Computed values

We ran HSE06 hybrid DFT on Na2MgCdAs2 (P-4m2) and found that its calculated band gap is 1.06 eV.
We ran DFT (PBEsol) on hexagonal YPt6B2 (No. 191) and found that its stiffness matrix element C33 is 432.1 GPa, its stiffness matrix element C44 is 20.72 GPa and its VRH Poisson's ratio is 0.377.
When SrIr2As2 (I4/mmm) is calculated with MS2, the DOS within ~0.2 eV of E_F is 0.418 states/eV per atom.
We ran DFT (PBEsol) on orthorhombic Au3SnSb2 (No. 69) and found that its DOS within ~0.4 eV of E_F is 0.458 states/eV per atom.
When monoclinic Y3CuO6 (No. 10) is calculated with DFT (PBEsol), the formation enthalpy is -2.86 eV/atom.
When orthorhombic VRu2 (No. 71) is calculated with WC, the DOS within ~0.2 eV of E_F is 1.418 states/eV per atom and the average v_F is 3.220 10⁵ m/s.
When tetragonal ZrAlSe (No. 129) is calculated with HISS, the DOS within ~0.2 eV of E_F is 0.272 states/eV per atom.
When monoclinic NiWO4 (No. 13) (+1% (001) biaxial strain) is calculated with r2SCAN meta-GGA (remark: not the ground state), the net magnetic moment μ is 0.33 μB per atom.
We ran SevenNet-0 (machine-learned potential) on triclinic Sr4ZrPb3O12 (No. 2) and found that its transverse acoustic velocity v_T in polycrystalline form is 2.752 km s⁻¹ and its elastic-constant Debye temperature T_D is 370.3 K.
Experimentally, PdCd (P4/mmm) has a volume of 16.64 Å³/atom (diffraction). We ran DFT (PBEsol) on PdCd (P4/mmm) and found that its volume is 16.5 A^3/atom.
We ran DFT (PBEsol) on hexagonal YTeH (No. 194) and found that its volume is 18.9 A^3/atom.
When HfZr3SSe7 (P3m1) is calculated with evGW0@r²SCAN, the calculated lowest direct band-gap energy E_dir is 1.897 eV.
We ran vdW-DF3-opt1 on rhombohedral MgSc2N (No. 166) and found that its DOS within ~0.2 eV of E_F is 0.698 states/eV per atom and its average v_F is 2.560 10⁵ m/s.
When Co4N (Pm-3m) (-1.5% biaxial strain in the (111) plane) is calculated with DFT (PBEsol) (remark: without LO-TO splitting), the ω_max(Γ) is 673 1/cm.
When KTl2InF4 (Pm) is calculated with rev-vdW-DF2 (remark: doubtful: it relaxed to a cell whose proportions differ from the given one's by over 8%), the formation enthalpy is -2.01 eV/atom.
We ran PET-OMAD-S (machine-learned potential) on rhombohedral Al7P3Bi2Sb2 (No. 160) and found that its formation enthalpy is -0.16 eV/atom.
We ran optB88-vdW on SbScF6 (R-3) (remark: doubtful: it includes the strain energy of another functional's geometry) and found that its formation enthalpy is -3.26 eV/atom.
When ZrRh (phase not stated) is measured, the band gap is 0 eV (a metal, no gap). We ran HSE12s on orthorhombic ZrRh (No. 62) and found that its calculated band gap is 0.00 eV.
When double perovskite Sr2AlTaO6 (No. 225) is calculated with HSE06+BSE, the binding energy E_b of the lowest-energy direct exciton is 0.734 eV and the index of refraction n at a wavelength of 589 nm accounting for electron-hole attraction is 2.122.
When trigonal Ti3SSe5 (No. 156) (P = 2 GPa) is calculated with rVV10, the DOS within ~0.2 eV of E_F is 0.332 states/eV per atom.
We ran r2SCAN meta-GGA on orthorhombic HfO2 (No. 29) (-3% (001) biaxial strain) and found that its maximum distance from Hf to its first-shell neighbors is 2.193 Å and its strain perpendicular to the (001) plane is 2.016 %.
We ran DFT (PBEsol) on orthorhombic Be4TeO3 (No. 38) (remark: doubtful: the cell and its end members may not have kept one structure) and found that its mixing enthalpy with respect to P42/mnm BeO and P42/mnm BeTe is 589.0 meV per atom.
When monoclinic Li2YLuSeS3 (No. 6) is calculated with r2SCAN meta-GGA (remark: without LO-TO splitting), the ω_max(Γ) is 297 1/cm.
When monoclinic MgTiF6 (No. 12) is calculated with DFT (PBEsol), the volume is 14.3 A^3/atom.
When Zr2MoC (P-6m2) is calculated with DFT-LDA (remark: doubtful: it includes the strain energy of another functional's geometry), the formation enthalpy is -0.23 eV/atom.
We ran WC on tetragonal MoRu2RhAl2 (No. 99) and found that its formation enthalpy is -0.52 eV/atom.
We ran r2SCAN meta-GGA on hexagonal CaCo3B2 (No. 191) and found that its DOS within ~0.2 eV of E_F is 0.280 states/eV per atom, its directionally averaged bare plasma frequency is 3.343 eV, its free-carrier plasma energy in the ab plane is 3.059 eV, its unscreened plasma frequency along c is 3.849 eV, its mean ρ_0 × λ over crystal directions is 19.62 10⁻¹⁶ Ω m² and its in-plane ρλ product is 22.91 10⁻¹⁶ Ω m².
When SrAuSn (P4/nmm) is calculated with HSE06 hybrid DFT, the formation enthalpy is -0.61 eV/atom.
When χ-WCo3 (uniaxial strain ∥ [0001]: -3%, transverse dimensions constant) is calculated with DFT (PBEsol), the lowest zone-center optical phonon frequency (negative if imaginary) is 112.2 1/cm.
When tetragonal SrCaO2 (No. 141) is calculated with G0W0+BSE, the index of refraction n at a wavelength of 589 nm accounting for electron-hole attraction is 1.970.
We ran PET-OMat-S (machine-learned potential) on NaPbSb (P4/nmm) and found that its volume is 34.6 A^3/atom.
We ran DFT-LDA on cubic CoZn (No. 221) and found that its volume is 11.0 A^3/atom.